DFT results

crystal, space group, system, functional, remark, theoretical E_gap [eV], measured
(11-20)-oriented 1T-PdSe2 surface, -, thickness t = 7.5 Å, HISS, -, 0.00, "bulk PdSe2 (Pbca): band gap 0.4 eV (powder, resistivity)"
(100)-oriented AsPSr2Zn surface, "P21/m, No. 11", thickness t = 21.1 Å, HISS, -, 1.38, -
(010)-oriented Au6RhZr2 surface, "C2/m, No. 12", thickness t = 5.8 Å, HSE06, -, 0.00, -
Ag3Au2Zn6, -, "thin (001)-oriented layer, around 10 Å in thickness, indices relative to the ordered structure's axes, outermost Au exchanged for Pt", HISS, -, 0.00, -
BeZnS2, Pmn21, -, HSE12s, -, 3.92, -
PdS2, Pnnm, -, HSE06, -, 0.00, PdS2 (Pbca): band gap 0.7 eV
Cu2SiS3, Imm2, "(100) surface, 10.9 Å film", PBEsol, -, 0.56, bulk Cu2SiS3 (phase not stated): band gap 2.56 eV
(010)-oriented RhSnY2 surface, "P21/m, No. 11", thickness t = 3.9 Å, r2SCAN, -, 0.00, -
C3CaMg, "Pmn21, No. 31", -, HSE06, -, 1.94, -
(100)-oriented ordered Cd0.2Hg0.8S0.2Se0.8 surface, "I-4m2, No. 119", thickness t = 4.3 Å, HISS, -, 2.27, -
Mo3Nb2Se10, "Cm, No. 8", "free-standing 2D crystal, 2-layer", r²SCAN+D3(BJ), -, 0.00, -
(010)-oriented Ir3MgY3Zn2 surface, "Amm2, No. 38", thickness t = 18.3 Å, HSE12s, -, 0.00, -
ordered ZrS1.25Se0.25Te0.5, "Pm, No. 6", "free-standing 2D crystal, 1 monolayer", HSE06+D3(BJ), -, 0.56, -
Sr3CoC3P3, P63/m, -, evGW0@PBEsol, -, 0.88, -
CoCu2, "P2/m, No. 10", -, HSE06, -, 0.00, -
Fe5Al2, R-3m, -, HSE06, -, 0.00, -
(100)-oriented LaRh2Ti2 surface, "I4/mmm, No. 139", thickness t = 6.4 Å, HSE06, -, 0.00, -
(010)-oriented Hg3S2Se surface, "Cc, No. 9", thickness t = 19.0 Å, PBEsol, doubtful: the gap is so narrow that the bands may be crossed or inverted, 0.10, -
(110)-oriented CaCu2Ga4Y surface, "Amm2, No. 38", thickness t = 5.3 Å, PBEsol, -, 0.00, -
Br2Pb3SeTe, "P-1, No. 2", -, DD-RSH-CAM, -, 1.56, -
BaPd2GaSb, P4/nmm, "(100) surface, 9.3 Å film", HSE06, -, 0.00, -
(010)-oriented BNi2 surface, "Pnma, No. 62", thickness t = 9.6 Å, EV93, -, 0.00, "bulk BNi2 (I4/mcm): band gap 0 eV (metallic, no gap)"
Co3IrNb4Pb4, "P-43m, No. 215", -, HSE06, -, 0.98, -
In2S3, R-3c, "(10-10) surface, 5.7 Å film", r2SCAN, -, 2.31, "bulk In2S3 (I41/amd): band gap 2.12 eV (powder, optical characterisation)"
In2S4Zn, "R3m, No. 160", -, HSE06+D3(BJ), -, 1.11, "In2S4Zn (phase not stated): band gap 2.99 eV (single crystal, 91 K)"
(11-20)-oriented AlAs5B2Ga2 surface, "R3m, No. 160", thickness t = 7.5 Å, HSE06, -, 1.46, -
Al4Ir2Mn, -, "thin (0001)-oriented layer, around 13 Å in thickness, indices relative to the ordered structure's axes, outermost Al exchanged for In", HSE06, -, 0.00, -
(010)-oriented As3BGa3N surface, "Cm, No. 8", thickness t = 7.3 Å, HSE06, -, 1.73, -
CsRb2Ag3P2, R-3m, -, HSE06, -, 2.07, -
foordite (Nb2O6Sn), -, -, HSE06, -, 2.66, band gap 2.3 eV
(100)-oriented BrCs2I3Sn surface, "Immm, No. 71", thickness t = 11.5 Å, HISS, -, 2.00, -
(001)-oriented Ag8AuPt2 surface, "C2/m, No. 12", thickness t = 12.2 Å, r2SCAN, -, 0.00, -